Simulation summary

The (110) surface plane of Mg₂STe (space group I4̄2d, No. 122) (10.7 Å slab) was studied in MS1, where its EA equals 2.8 eV.
Within EV93, the (100) surface plane of ZnSb₂ (space group P4₃2₁2, No. 96) (8.9 Å slab) is found to have an EA of 3.5 eV.
An isolated sheet of CdI2-type VBr₂ (4-layer-thick film) was studied in r2SCAN+D3(BJ) (remark: not the ground state), where its EA equals 3.0 eV.
Within DFT (r2SCAN), the (100) surface of LaTl5Te4 (space group C2/m) (9.9 Å film) is found to have an EA of 2.5 eV.
The (001) surface of LiPoO2Br (space group P21/m) (14.3 Å film) was studied in HISS, where its EA equals 3.7 eV.
The (110) surface plane of RuNbO₄ (space group I4₁md, No. 109) (7.2 Å slab) was studied in HISS (remark: doubtful), where its EA equals 5.8 eV.
The (112̄0) surface plane of AcScTeO₆ (space group P312, No. 149) (5.4 Å slab) was studied in HISS, where its EA equals 3.4 eV.
The (112̄0) surface plane of RbHS (space group R3m, No. 160) (15.5 Å slab) was studied in DFT-PBEsol (remark: doubtful: this method may have relaxed the cell to another structure than the given one), where its EA equals 1.6 eV.
Within DFT (r2SCAN), the (100) surface plane of Mg₂AuGaSe₄ (space group I4̄2m, No. 121) (14.8 Å slab) is found to have an EA of 4.7 eV.
The (101̄0) surface plane of CdZn₂S₃ (space group P31m, No. 157) (5.8 Å slab) was studied in SG4, where its EA equals 3.6 eV.
Within revTPSS, the (110) surface plane of rock-salt SnSe (8.4 Å slab) is found to have an EA of 3.8 eV. Experiment gives SnSe (orthorhombic (GeS-type, Pnma)) an electron affinity of 4.03 eV ((100) face, photoemission plus optical absorption).
Within HISS, the (101) surface of Rb4SSe (space group P4/mmm) (13.5 Å film) is found to have an EA of 0.8 eV.
The (100) surface plane of Mg₂AgAlS₄ (space group I4̄2m, No. 121) (8.5 Å slab) was studied in DFT (r2SCAN), where its EA equals 4.5 eV.
Within DFT-PBEsol, the (110) surface plane of HgPb₂Br₄ (space group C2/m, No. 12) (4.2 Å slab) is found to have an EA of 4.0 eV.
The (11-20) surface of Ga3AlPSb3 (space group P3m1) (6.3 Å film) was studied in HISS+SOC (remark: doubtful: this k-mesh is coarse for a metal), where its EA equals 4.4 eV.
Within DFT-PBEsol, the (010) surface plane of PbSnSSe (space group Cm, No. 8) (18.8 Å slab) is found to have an EA of 3.9 eV.